{"formula": "sarcopside-type Ni₃P₂O₈", "sg": "P2₁/c", "case": "+3% uniaxial strain along [010]", "xc": "DFT (PBEsol)", "lattice parameter a [Å]": 5.733, "b [Å]": 4.804, "c [Å]": 9.957, "volumetric mass density [g cm⁻³]": 4.433, "⟨dNN⟩ [Å]": 1.662, "smallest first-neighbour distance of nickel [Å]": 1.986, "expt.": "Ni3P2O8 (P21/c): a = 5.83, b = 4.7, c = 10.107 Å (diffraction, on the paper's own axes)"}
{"formula": "Hf₂ZrTiS₈", "sg": "P4̄2m", "case": "at 7.5 GPa", "xc": "hybrid DFT (HSE06)", "calculated direct band gap [eV]": 1.429}